At the HSE06@PBE level, the (001) surface of KNa2AuO2 in Pnnm (7.9 Å film) shows an electron affinity of 1.59 eV.

According to LDA, a film, in (010) orientation, of Ga$_2$AlAsSb$_2$ (~9 Å slab cut parallel to {100} of the tetragonal parent structure, with P occupying the outermost As sites) has an electron affinity of 4.25 eV.

Measurements on BiSeI (Pnma) find an electron affinity of 4.1 eV (film, UPS ionisation energy minus the measured optical gap). At the HSEsol level, BiSeI(010) surface in Pnma (6.3 Å thick film) shows an electron affinity of 4.03 eV.

Experimentally, SnSe (orthorhombic (GeS-type, Pnma)) has an electron affinity of 4.03 eV ((100) face, photoemission plus optical absorption). According to r2SCAN, rock salt SnSe(001) surface (12.1 Å thick film) has an electron affinity of 3.57 eV.